Calculations on Al$_2$BaTe$_4$ (space group Cccm) with PBEsol yield an enthalpy of formation of -0.9 eV/atom.
With HSE06, we obtain for Al$_2$Ga$_3$InSb$_6$ (space group Pmm2) a theoretical band gap of 0.9 eV.
Calculations on MoN$_4$Ti$_3$ (space group P-6m2) with PBEsol yield an enthalpy of formation of -1.4 eV/atom.
Calculations on germanium diiodide (space group R-3m) with evGW0@r2SCAN yield a theoretical smallest direct gap of 2.952 eV. Experiment gives GeI2 (P-3m1) a band gap of 2.59 eV (optical measurement).
With PBEsol, we obtain for AgCa$_4$Mg (space group P4/mmm) an intrinsic resistivity at 300 K of 14 micro-ohm cm.
Calculations on C$_5$Si$_4$Ti (space group Imm2) with PET-OMat-S (machine-learned potential) yield an isotropic shear modulus μ (Hill approximation) of 116.2 GPa, an aggregate Young's modulus Y (VRH) of 290.1 GPa, a Poisson's ratio (Voigt–Reuss–Hill average) of 0.248, a longitudinal wave velocity of the polycrystalline aggregate of 10.25 km s⁻¹, a polycrystalline shear wave velocity of 5.929 km s⁻¹ and a Debye characteristic temperature from elastic data of 879.3 K.
With r2SCAN, we obtain for Co2FeSi (space group Fm-3m) (+1.5% biaxial strain in the (001) plane) a net magnetic moment μ of 1.5 μ_B/atom. Experimentally, unstrained Co2FeSi (L2_1 Heusler, Fm-3m) has a saturation moment per atom of 1.492 μB (5 K, SQUID magnetometry).
With LDA, we obtain for Sc2AlN3 (space group Pmmm) (remark: doubtful: the gap is so narrow that the bands may be inverted) a hole conductivity effective mass (directional harmonic mean) of 0.289 m_0.
Calculations on rubidium monoxide (space group R-3m) with LDA yield a theoretical band gap of 0.2 eV.
Calculations on FeSc$_5$Se$_6$ (space group P-31m) with PBEsol (remark: not the ground state) yield an enthalpy of formation of -1.4 eV/atom.
With HSE06+D3(BJ), we obtain for MoReS$_6$Ti (space group Cm) (under 4.5 GPa) a theoretical band gap of 0.0 eV.
With r2SCAN, we obtain for InSTl (space group Cmcm) (remark: without LO-TO splitting) an ω$_{max}$(Γ) of 222 cm⁻¹.